1. chalcopyrite ZnSnP2 in I-42d, Ti substituting for Sn, 1 in 10: HSE06+SOC calculated widest gap near the Fermi level 1.914 eV, calculated gap between filled and empty levels 1.914 eV [lab value: undoped ZnSnP2 (chalcopyrite, I-42d): band gap 1.66 eV (at Γ)]
2. GeSi3 in Pm, monoclinic, germanium-site phosphorus (P_Ge) (next to 4 Si), 1 of 8 replaced: hybrid DFT (HSE06) calculated widest gap near the Fermi level 0.329 eV, calculated gap between filled and empty levels 0.000 eV
3. francium sodium iron chloride (Fr2NaFeCl6) in Fm-3m, cubic, iron-site magnesium (Mg_Fe), 1 of 4 replaced: SCAN0 calculated widest gap near the Fermi level 3.203 eV, net spin moment of the cell 14 μB, largest spin moment on one atom 4.192 μB
4. CrOF3 in P41, V substituting for Cr, 1 in 8: r2SCAN0 (remark: doubtful: the cell isn't fully relaxed) calculated widest gap near the Fermi level 5.215 eV, calculated gap between filled and empty levels 5.215 eV, net spin moment of the cell 7 μB, largest spin moment on one atom 1.171 μB
5. tantalum niobium oxide (Ta3NbO10) in P1, triclinic: hybrid DFT (HSE06) calculated widest gap near the Fermi level 4.482 eV, calculated gap between filled and empty levels 4.482 eV
6. magnesium metasilicate ilmenite, silicon-site rhenium (Re_Si), 1 of 8 replaced: LAK calculated widest gap near the Fermi level 2.696 eV, calculated gap between filled and empty levels 2.696 eV [lab value: undoped MgSiO3 (enstatite, Pbca): band gap 8.8 eV (300 K, normal-incidence specular reflectance)]
7. Mn2VPO7 in Cm, neutral V interstitial, 33-atom cell: hybrid DFT (HSE06) calculated widest gap near the Fermi level 2.214 eV, calculated gap between filled and empty levels 2.214 eV, net spin moment of the cell 35 μB, largest spin moment on one atom 4.375 μB
8. orthorhombic indium monosulfide in Pnnm, orthorhombic, indium-site bismuth (Bi_In), 25% Bi-doped: hybrid DFT (HSE06) (remark: doubtful: it relaxed to a cell whose proportions differ from the given one's by over 8%) calculated widest gap near the Fermi level 1.455 eV, calculated gap between filled and empty levels 1.455 eV [lab value: undoped InS (β, orthorhombic, Pnnm): band gap 2.07 eV (indirect)]
9. Sn4S3Se5 in P3m1, trigonal, selenium-site iodine (I_Se) (site 2 of 5), 1 of 15 replaced: PBEsol+D3 (remark: doubtful) calculated widest gap near the Fermi level 0.406 eV
10. potassium platinum telluride (K2PtTe2) in C2/m, monoclinic, tellurium-site phosphorus (P_Te), 1 of 14 replaced: HISS calculated widest gap near the Fermi level 1.313 eV, calculated gap between filled and empty levels 1.313 eV, net spin moment of the cell 1 μB, largest spin moment on one atom 0.356 μB
11. potassium sodium magnesium phosphide (KNaMg2P2) in P4mm, tetragonal, neutral interstitial magnesium (Mg_i), 24-atom supercell: DFT (PBEsol) calculated widest gap near the Fermi level 0.570 eV, calculated gap between filled and empty levels 0.000 eV
12. KHgC3N3S3 in P21/m, monoclinic, carbon-site germanium (Ge_C) (site 3 of 3), 1 of 12 replaced: hybrid DFT (HSE06) (remark: doubtful: the cell isn't fully relaxed) calculated widest gap near the Fermi level 2.612 eV, calculated gap between filled and empty levels 2.612 eV
13. orthorhombic MgSiN2 in Pna21, Te substituting for Si, 1 in 8: hybrid DFT (HSE06) calculated widest gap near the Fermi level 2.825 eV, calculated gap between filled and empty levels 2.825 eV [lab value: undoped MgSiN2 (wurtzite-type superstructure, orthorhombic, Pna21): band gap 5.6 eV (powder, X-ray absorption and emission spectroscopy)]
14. Ga2Al2AsSb3 in P1, triclinic, neutral aluminum vacancy (V_Al) (next to 2 As and 2 Sb), 32-atom supercell: DFT (PBEsol) calculated widest gap near the Fermi level 0.560 eV, calculated gap between filled and empty levels 0.000 eV
15. WMoSe3Te in P-6m2, hexagonal, neutral selenium vacancy (V_Se) (site 1 of 3), 48-atom supercell: hybrid DFT (HSE06) calculated widest gap near the Fermi level 0.280 eV, calculated gap between filled and empty levels 0.280 eV
16. LaGe2TaO8 in I-4, tetragonal, lanthanum-site barium (Ba_La), 1 of 4 replaced: DFT (PBEsol) (remark: doubtful: the cell isn't fully relaxed) calculated widest gap near the Fermi level 2.714 eV, calculated gap between filled and empty levels 0.000 eV